DFT results

According to DFT (r2SCAN), MoWS2Se2 (space group P-6m2) has a hole conductivity effective mass (directional harmonic mean) of 0.718 mₑ. At the HSE06@PBE level, cesium hexaiodostannate(IV) (space group Fm-3m) (ε_biax = +1% in the (110) plane, all other strains zero) shows a calculated energy gap of 1.01 eV. In the lab, CdO (Fm-3m) shows a volume of 12.94 Å³/atom (diffraction). At the vdW-DF-C09 level, cadmium(II) oxide (space group Fm-3m) shows a volume per atom of 12.8 Å^3/atom. In experiments on C (diamond, Fd-3m), the band gap is 5.6 eV (0 K). According to DFT (LDA), lonsdaleite (carbon) has a calculated energy gap of 3.02 eV. According to DFT (r2SCAN), tantalum mononitride (space group P63mc) (remark: doubtful) has a Fermi velocity averaged over the Fermi surface of 2.539 10⁵ m/s. At the HSE06@PBE level, PbSi2C3 (space group P3m1) (at p = 1.5 GPa) shows a calculated E_g^dir of 2.167 eV. According to PBE+D4, Al3PAs2 (space group C2221) has a hole conductivity effective mass (directional harmonic mean) of 0.268 mₑ. At the DFT-PBEsol level, CdInGaS4 (space group P222) shows a lowest zone-centre optic mode frequency (negative when imaginary) of 56.73 cm^-1, an orientationally averaged electronic relative permittivity ε_r,∞ of 6.147 and a n_avg (long-wavelength limit, mean over directions) of 2.479. At the PBE+U level, the Dy-Eu-Ni-Pb compound DyEuNi2Pb (space group P42/mnm) shows a volume per atom of 21.7 Å^3/atom. According to LAK, FeNi2O4 (space group Fd-3m) (remark: doubtful) has a density of states N(E) averaged over approximately E_F ± 0.4 eV of 0.777 states/eV per atom. At the AM05 level, manganese niobium phosphide (MnNbP2) (space group P-3m1) shows a net spin moment of 0.40 μ_B/atom. At the r²SCAN+rVV10 level, LaPt3B (space group P6/mmm) shows a calculated energy gap of 0.00 eV. At the DFT-PBEsol level, nickel tungsten oxide (Ni3WO6) (space group R3) (remark: doubtful) shows an electron effective mass of 2.19 mₑ. When GaP (P63mc) is measured, the band gap is 2.19 eV (nanostructure, film, 10 K, photoluminescence excitation). According to GW (G0W0 from PBE), wurtzite GaP (space group P63mc) has a calculated energy gap of 1.90 eV. According to DFT-PBE, Cd3HgTe4 (space group Pm) (-3% uniaxial strain along [010]) has a distance from cadmium to the furthest atom in its first coordination sphere of 2.859 angstrom and an average Poisson strain of 0.950 %. Measurements on LiBr (NaCl structure, Fm-3m) find a band gap of 7.95 eV. According to GW (G0W0 from PBEsol), wurtzite lithium bromide has a calculated E_g^dir of 7.479 eV. According to PET-OMat-S (machine-learned potential), ordered HgS0.5Se0.5 (space group P3m1) (uniaxial strain ε = +2% along [0001]) (remark: without LO-TO splitting) has a highest phonon wavenumber at q = 0 (without LO–TO splitting) of 221 cm^-1. According to DFT-PBE, AgAuO (space group Cmme) has an E_form of -0.04 eV per atom. At the DFT (r2SCAN) level, Ag2CuHgAs2S6 (space group P1) shows a ρ_calc of 5.376 g cm⁻³, an average distance from each atom to its closest neighbor of 2.331 angstrom, an a of 6.472 angstrom, a unit-cell edge length b of 6.482 angstrom, a lattice parameter c of 7.643 angstrom and an average Cu-site bond length (4 nearest neighbors) of 2.317 angstrom. When LaTe (Fm-3m) is measured, the formation enthalpy is -279.2 kJ/mol (298 K, Knudsen effusion mass spectrometry). According to PET-OMAD-S (machine-learned potential), rock-salt lanthanum monotelluride (space group Fm-3m) has an E_form of -1.42 eV per atom. At the DFT-PBE level, strontium tantalum tin oxide (Sr2TaSnO6) (space group P4/mmm) (at p = 4.5 GPa) shows a volume per atom of 13.8 Å^3/atom. According to PET-OMat-S+D3(BJ) (machine-learned potential), yttrium scandium nitride (YScN2) (space group I41/amd) has an E_form of -1.97 eV per atom. According to DFT-PBEsol, ordered Hf0.5Ti0.5TaN2 (space group P2/m) has an average Ta-site bond length (6 nearest neighbors) of 2.194 angstrom. According to PET-OMat-S (machine-learned potential), Fe3Co2Ni (space group P-3m1) has an E_form of -0.01 eV per atom.